Computed values

monoclinic Sc2GaO6B (P21/m) / r²SCAN / atomic volume: 11 Å³ per atom
KLi2Ni2N2 (Cmmm) / r2SCAN+rVV10 / atomic volume: 14 Å³ per atom
monoclinic intermetallic K3Au4Zn5 (Cm) / r2SCAN+rVV10 / atomic volume: 25 Å³ per atom
hexagonal intermetallic DyZnSn (P63/mmc) / r²SCAN / atomic volume: 23 Å³ per atom
Y2Br3 (C2/m) / rev-vdW-DF2 / atomic volume: 29 Å³ per atom
tetragonal lithium lanthanum arsenide LiLaAs2 (P4/nmm) / r²SCAN / atomic volume: 22 Å³ per atom
hexagonal intermetallic CaCu5 (P6/mmm) / r²SCAN / atomic volume: 15 Å³ per atom
LaBi3O4S2 (Pm) / r²SCAN / atomic volume: 19 Å³ per atom
cubic cadmium polonide (F-43m) / r2SCAN+rVV10 / atomic volume: 38 Å³ per atom [experiment: volume = 37.01 Å³/atom (diffraction)]
orthorhombic Cs4SbP3 (Pmmm) / r2SCAN+rVV10 / atomic volume: 43 Å³ per atom
cubic rubidium hexaiodoplatinate (Fm-3m) / r2SCAN+rVV10 / atomic volume: 39 Å³ per atom [experiment: volume = 39.20 Å³/atom (diffraction)]
BaSnN2 (R-3m) / r2SCAN+rVV10 / atomic volume: 16 Å³ per atom